Computed values

[DFT-LDA] CdSnGe2O7 (C2), +1% uniaxial strain along [100]: calculated smallest direct gap = 1.866 eV
[PET-MAD-S 1.6 (machine-learned potential)] La3PbC (Pm-3m): shear modulus (Hill average) = 39.70 GPa, Young's modulus (Hill average) = 98.95 GPa, elastic constant C11 = 122.9 GPa, elastic constant C12 = 35.98 GPa, elastic constant C44 = 37.37 GPa, Poisson's ratio (Hill average) = 0.246
[DFT (PBEsol)] tetragonal perovskite SrTaNO2: density = 8.175 g/cm³, mean distance to the nearest neighbour = 2.135 Å, lattice constant a = 5.585 Å, lattice constant c = 8.193 Å, shortest distance from Ta to another atom = 2.017 Å; vs experiment: a = 5.702, c = 8.054 Å (tetragonal perovskite)
[PBE+D3(BJ)] orthorhombic niobium molybdenum tin sulfide NbMoSn2S8 (Pmm2): density of states within about 0.4 eV of the Fermi level = 0.418 states/eV per atom
[SevenNet-0 (machine-learned potential)] tetragonal lead hafnium tin oxide Pb3HfSn2O9 (P4/mmm), at 2.5 GPa: volume = 13.9 Å³/atom
[r2SCAN meta-GGA] TaNb2C3 (P-6m2): energy of formation = -0.27 eV/atom
[PBE+D3(BJ)] trigonal Te2SeO9 (P-3m1): calculated band gap = 0.00 eV
[DFT (PBE)] WO3 (Pm-3m): volume = 14.0 Å³/atom; vs experiment: WO3 (P21/c): volume 13.24 Å³/atom (diffraction)
[DFT (PBE)] Hf2Ti2Mn5Ni3 (P63/mmc): energy of formation = -0.30 eV/atom
[rev-vdW-DF2] rhombohedral lead tin chloride PbSnCl4 (R-3m): volume = 30.0 Å³/atom
[DFT (PBEsol)] orthorhombic intermetallic ZnAl4 (Ccce) (remark: without LO-TO splitting): top optical phonon = 323 cm-1
[PBE+D3(BJ)] monoclinic As2Se3 (P21/c): lattice constant a = 4.074 Å, lattice constant b = 9.704 Å, lattice constant c = 12.82 Å, density = 5.330 g/cm³, mean distance to the nearest neighbour = 2.441 Å, β of the conventional cell = 108.0 °; vs experiment: a = 4.3, b = 9.94, c = 12.906 Å (X-ray diffraction, on the paper's own axes), density 4.85 g/cm³ (monoclinic, single crystal, 293 K)
[PBE+D3(BJ)] WSTe (R3m): mean electron mass = 0.44 m_e
[DFT (PBEsol)] monoclinic intermetallic Mn3NiCu2Al6 (P2/m), at 4.5 GPa: density of states within about 0.4 eV of the Fermi level = 0.468 states/eV per atom, spin polarisation near the Fermi level = -20.03 %, largest spin moment on one atom = 2.030 μB
[WC] ErSi2 (P6/mmm), +2% uniaxial strain along [0001]: spin polarisation near the Fermi level = -92.09 %, largest spin moment on one atom = 2.487 μB
[DFT (PBEsol)] orthorhombic zirconium vanadium molybdenum silicide ZrVMo2Si4 (Pmm2): density of states within about 0.2 eV of the Fermi level = 0.570 states/eV per atom